Simulation summary

| Crystal | Space group | Case | Method | Remark | Result | expt. |
|---|---|---|---|---|---|---|
| In2GeSiO7 | Cm | - | DFT-PBEsol | doubtful | hole mass (harmonic mean over directions) 2.224 m_e | - |
| Co2Cu2Al | I4/mmm | - | DFT-PBEsol | doubtful: it includes the strain energy of another functional's geometry | formation energy -0.04 eV per atom | - |
| Au | Fm-3m | - | PBE+D3(BJ) | doubtful: the k-mesh, or the interpolation on it, may be too coarse | density of states within about 0.4 eV of the Fermi level 0.347 states/eV per atom | - |
| orthorhombic ordered W<sub>0.6</sub>Mo<sub>0.4</sub> | #69 | - | DFT-PBEsol | - | lattice constant a 3.142 Å; lattice constant b 4.444 Å; lattice constant c 22.25 Å; density 15.90 g/cm³; mean distance to the nearest neighbour 2.716 Å; shortest distance between two atoms 2.709 Å | - |
| tetragonal ordered AcOBr<sub>0.5</sub>Cl<sub>0.5</sub> | #99 | sulfur on the chlorine site (S<sub>Cl</sub>), 1 out of 4 | DFT-PBEsol | - | net spin moment of the cell 1 μB; largest spin moment on one atom 0.602 μB | - |
| monoclinic ordered Ge<sub>0.5</sub>Si<sub>0.5</sub>O<sub>2</sub> | #14 | (001) face, slab thickness = 9.4 Å | DFT-PBE | - | mean distance to the nearest neighbour 1.746 Å; distance between the film's outermost nuclei 8.925 Å; shortest distance between two atoms 1.651 Å | - |
| monoclinic Hg<sub>3</sub>Mg<sub>3</sub>SeS<sub>5</sub> | #8 | - | HSE06@PBE | - | theoretical band gap 1.57 eV | - |
| ferroelectric orthorhombic hafnia | - | (100) face, slab thickness = 10.5 Å | r2SCAN+rVV10 | - | theoretical smallest direct gap 4.597 eV | bulk HfO2 (monoclinic, P21/c): smallest direct gap 5.61 eV (powder, 300 K, diffuse reflectance) |
| rhombohedral ordered Mg<sub>0.25</sub>Cd<sub>0.25</sub>Zn<sub>0.5</sub>S | #160 | indium on the zinc site (In<sub>Zn</sub>) (site 2 of 2), 1 out of 8 | DFT-PBE | - | lattice constant a 4.012 Å; lattice constant c 39.39 Å; mean distance from the doped site to its 4 nearest neighbours 2.599 Å; change in volume per atom 2.798 % | - |
| rhombohedral ZrHfCN | #160 | (11-20) face, slab thickness = 9.7 Å | DFT-PBE | - | density of states within about 0.2 eV of the Fermi level 0.367 states/eV per atom | - |
| Nb2Se3 | P21/m | (010) surface, 3.4 Å film | DFT (LDA) | doubtful: it includes the strain energy of another functional's geometry | surface energy 0.99 J/m² | - |
| HfSTe | - | V substituting for Hf in a sheet, under +2% of biaxial strain in its plane, 8.33% V | HSEsol | doubtful: the k-mesh, or the interpolation on it, may be too coarse | theoretical widest gap near the Fermi level 0.449 eV; theoretical gap between filled and empty levels 0.112 eV; net spin moment of the cell 5 μB; largest spin moment on one atom 2.535 μB | - |